{"compound": "TaTiCo3Cu", "space_group": "R3m, #160", "system": "uniaxial strain ∥ [0001]: +1.6%", "method": "r2SCAN+SOC", "volume [A^3/atom]": 12.4}
{"compound": "Mn3CdGe2", "space_group": "P6/mmm", "method": "DFT-PBEsol", "c44 [GPa]": 69.93, "Hill-averaged Poisson ratio": 0.260, "polycrystalline P-wave velocity [km s⁻¹]": 5.073, "transverse elastic wave velocity in the polycrystal [km s⁻¹]": 2.888, "Debye temperature from elastic constants [K]": 381.3}
{"compound": "layered perovskite Sr2Nb2O7", "space_group": "Cmc21, #36", "system": "-3% (001) biaxial strain", "method": "DFT-r2SCAN", "volume [A^3/atom]": 13.5, "measured": "unstrained Sr2Nb2O7 (Cmc21): volume 13.58 Å³/atom (diffraction)"}
{"compound": "CeScSi", "space_group": "I4/mmm, #139", "method": "DFT-PBEsol", "volume [A^3/atom]": 22.6, "measured": "volume 24.26 Å³/atom (diffraction)"}
{"compound": "Hg2GeTe4", "space_group": "I-4, #82", "system": "-2% (100) biaxial strain", "method": "DFT-HSE06", "calculated bandgap [eV]": 0.76, "measured": "unstrained Hg2GeTe4 (I-4): band gap 0.4 eV (polycrystal, Goldsmid-Sharp estimate from the measured Seebeck maximum)"}
{"compound": "InSe", "system": "atomically thin sheet, uniaxially strained by +0.8% along a shortest lattice vector", "method": "PBE0@PBE", "EA [eV]": 3.92}
{"compound": "Ta3TiRh4Cu16", "space_group": "P-43m, #215", "method": "DFT-PBEsol", "N(E) within ~0.4 eV of E_F [states/eV per atom]": 0.484}
{"compound": "V2Re7", "space_group": "P-3m1", "method": "rSCAN", "calculated bandgap [eV]": 0.00}
{"compound": "SrCaIrAuIn4", "space_group": "P1, #1", "method": "N12", "N(E) within ~0.4 eV of E_F [states/eV per atom]": 0.474}
{"compound": "TaW4Cr4", "space_group": "I4/mmm, #139", "method": "DFT-r2SCAN", "cell parameter a [Å]": 9.151, "lattice constant c [Å]": 3.054, "density [g cm⁻³]": 14.60, "mean nearest-neighbour distance [Å]": 2.599, "shortest Ta–neighbor distance in the first coordination shell [Å]": 2.681, "maximum distance from Ta to its first-shell neighbors [Å]": 3.054}
{"compound": "Ca3NiMnO6", "space_group": "R-3c, #167", "system": "-2.4% (11-20) biaxial strain", "method": "DFT-PBEsol", "remark": "not the ground state", "volume [A^3/atom]": 10.9}
{"compound": "GaSeS", "space_group": "P-1, #2", "method": "DFT (LDA)", "remark": "without LO-TO splitting", "ω_max(Γ) [cm-1]": 398}